Simulation summary

Within PET-OMAD-S (machine-learned potential), rhombohedral ordered In0.2Ga0.6Al0.2P (space group R3m, No. 160) is found to have a volume per atom of 21.2 Å³ per atom.
Tl3InS4 (space group I422) was studied in r2SCAN, where its volume per atom equals 26.5 Å³ per atom.
monoclinic Ca4Se3SO12 (space group Pm, No. 6) was studied in PBE, where its volume per atom equals 14.9 Å³ per atom.
Within PW91, trigonal Ba3SrTa2O9 (space group P-3m1, No. 164) is found to have a volume per atom of 16.0 Å³ per atom. Experiment gives Ba3SrTa2O9 (P63/mmc) a volume of 16.34 Å³/atom (diffraction).
Within rigid-ion Morse (force field), ilmenite magnesium metastannate is found to have a volume per atom of 11.5 Å³ per atom.
CsCl-type IrGa was studied in PBEsol, where its volume per atom equals 13.8 Å³ per atom. In experiments on it, the volume is 13.55 Å³/atom (diffraction).
Within rev-vdW-DF2, orthorhombic titanium(III) oxide chloride (space group Pmmn, No. 59) is found to have a volume per atom of 16.1 Å³ per atom. In the lab, TiOCl (Pmmn) shows a volume of 17.14 Å³/atom (diffraction).
tetragonal AgAl (space group I41/amd, No. 141) was studied in EAM (force field), where its volume per atom equals 16.8 Å³ per atom. In the lab, AgAl (R-3m) shows a volume of 17.18 Å³/atom (diffraction).
Within rev-vdW-DF2, CrSiTe3 (space group R-3) is found to have a volume per atom of 27.3 Å³ per atom.
Within PET-MAD-S 1.6 (machine-learned potential), tetragonal ordered Sn0.125Si0.25Ge0.625 (space group P-42m, No. 111) is found to have a volume per atom of 23.5 Å³ per atom.
Within PBE, trigonal CdHgZnS3 (space group P3m1, No. 156) is found to have a volume per atom of 24.3 Å³ per atom.
IrCo6 (space group R-3) was studied in PET-OMat-S (machine-learned potential), where its volume per atom equals 11.5 Å³ per atom.
monoclinic titanium trisulphide (space group P21/m, No. 11) was studied in CHGNet 0.3.0+D3(BJ) (machine-learned potential), where its volume per atom equals 17.7 Å³ per atom. Measurements on it find a volume of 18.12 Å³/atom (293 K, diffraction).
Within PBE, orthorhombic monostrontium ruthenate is found to have a volume per atom of 12.5 Å³ per atom. As measured, SrRuO3 (Pnma) has a volume of 12.08 Å³/atom (diffraction).
tetragonal BaCu2O2 (space group I41/amd, No. 141) was studied in r2SCAN, where its volume per atom equals 16.5 Å³ per atom. Experimentally, BaCu2O2 (I41/amd) has a volume of 16.48 Å³/atom (diffraction).
cubic ordered Zn0.75Hg0.25Te (space group P-43m, No. 215) was studied in MACE-MPA-0 (machine-learned potential), where its volume per atom equals 31.5 Å³ per atom.